First-principles data

- Ni3Cu5 (#65): EAM (force field) atomic volume 11.5 A^3/atom
- half-Heusler NaCdAs: PET-MAD-S 1.6 (machine-learned potential) atomic volume 23.2 A^3/atom; vs expt.: NaCdAs (Pnma): volume 22.71 Å³/atom (diffraction)
- Ti10B5CSi4 (Pm): r2SCAN atomic volume 13.3 A^3/atom
- Ni2Pt2Al3Si5 (#42): r2SCAN atomic volume 14.8 A^3/atom
- TaAu5 (#12): r2SCAN atomic volume 17.6 A^3/atom
- Mg6Pt2Ag (#164): SevenNet-0 (machine-learned potential) atomic volume 17.9 A^3/atom
- KBaBi (#194): PET-MAD-S 1.6 (machine-learned potential) atomic volume 40.8 A^3/atom
- Ca4NiS6 (#167): PET-OMat-S (machine-learned potential) atomic volume 21.2 A^3/atom